Simulation summary

## TiMoN (space group I4̄m2)
GGA-PBEsol results
a: 4.202 Å
c: 7.947 Å
calculated density: 7.470 g cm⁻³
mean nearest-neighbour (NN) spacing: 2.060 Å

## Li₈TeO₃ (space group Pm3̄m)
GGA-PBEsol results
Γ-point frequency of the computational cell's topmost phonon branch: 715.3 cm^-1

## rock-salt TiC
GGA-PBEsol results
DOS near EF (about ±0.2 eV): 0.150 states/eV per atom
average Fermi velocity: 5.629 10⁵ m/s
ħω_p (directional average): 3.571 eV
direction-averaged resistivity scaling figure of merit (ρ0λ): 23.83 10⁻¹⁶ Ω m²

## magnesite (MgCO3) (space group R-3c)
PBE+D3 results
directional harmonic mean hole mass ⟨1/mh*⟩⁻¹: 3.293 m0

## Ruddlesden-Popper Ba₂SnO₄ (space group I4/mmm), under uniaxial strain of -0.8% in the [001] direction
rigid-ion Morse (force field) results
E_strain: 0.521 meV atom⁻¹
σ (uniaxial, tension positive): -1.287 GPa

## KO₃Br (space group R3m)
vdW-DF-cx results
calculated direct band gap: 2.998 eV

## Si-I, under 2 GPa
GGA-PBE results
mean atomic volume: 20.0 Å³/atom
experiment: Si (Fd-3m) at ambient pressure: volume 20.02 Å³/atom (300 K, diffraction)

## MoRuSi (space group F4̄3m)
rev-vdW-DF2 results
formation enthalpy: -0.18 eV per atom

## Ta₂CuAl (space group P4/mmm)
GGA-PBEsol results
mean atomic volume: 15.4 Å³/atom

## CoCuAl3 (space group P3m1)
GGA-PBEsol results
remark: without LO-TO splitting
highest phonon wavenumber at q = 0 (without LO–TO splitting): 386 cm^-1

## Al₃PAs₂ (space group P3m1), biaxially strained by -1% in the (101̄0) plane
WC results
me*: 0.31 m0

## CaMg₂SbAs (space group P3m1), 3:3 superlattice
GGA-PBEsol results
mean atomic volume: 25.4 Å³/atom

## Ti₂CAs (space group R3̄m)
MACE-MPA-0 (machine-learned potential) results
formation enthalpy: -0.87 eV per atom

## cubic HgF₂
GGA-PBEsol results
Voigt–Reuss–Hill shear modulus: 16.16 GPa
modulus of elasticity (Hill average): 46.05 GPa
c11: 152.5 GPa
c12: 77.44 GPa
c44: 8.44 GPa

## BeZnS₂ (space group P3m1)
rSCAN results
lowest optical phonon frequency at Γ (imaginary shown as negative): 115.4 cm^-1

## ThCr2Si2-type BaPd₂As₂
GGA-PBEsol results
a: 4.445 Å
c: 10.41 Å
calculated density: 8.071 g cm⁻³
mean nearest-neighbour (NN) spacing: 2.724 Å
experiment: a = 4.489, c = 10.322 Å (ThCr2Si2-type tetragonal, single crystal, 300 K, powder X-ray diffraction)

## TaMo2 (space group P-3m1)
GGA-PBEsol results
formation enthalpy: -0.11 eV per atom

## fcc Ir (space group Fm3̄m)
r²SCAN results
λ: 0.429
300 K electron mean free path: 8.521 nm
experiment: electron–phonon coupling constant 0.34 (by McMillan's formula, inverted McMillan formula from Tc and the Debye temperature)

## BaCO3 (space group R3m)
GGA-PBEsol results
me*: 0.91 m0

## AuInSb (space group P4/nmm)
GGA-PBEsol results
mean atomic volume: 24.5 Å³/atom

## Y₃AgIr₂ (space group P3̄m1)
DFT-LDA results
DOS near EF (about ±0.4 eV): 0.455 states/eV per atom
Voigt–Reuss–Hill shear modulus: 45.41 GPa
modulus of elasticity (Hill average): 121.9 GPa
Γ-point frequency of the computational cell's topmost phonon branch: 196.3 cm^-1
E_mix (ref. YIr and YAg, both Pm3̄m): -46.63 meV atom⁻¹
VRH Poisson's ratio: 0.342

## Nb₂CSn MAX phase (space group P6₃/mmc)
GGA-PBEsol results
mean atomic volume: 15.5 Å³/atom

## ZrVC₂ (space group P4/mmm)
r²SCAN results
formation enthalpy: -0.59 eV per atom

## Ag₃Pb (space group Pm3̄m)
PET-OMAD-S (machine-learned potential) results
formation enthalpy: 0.10 eV per atom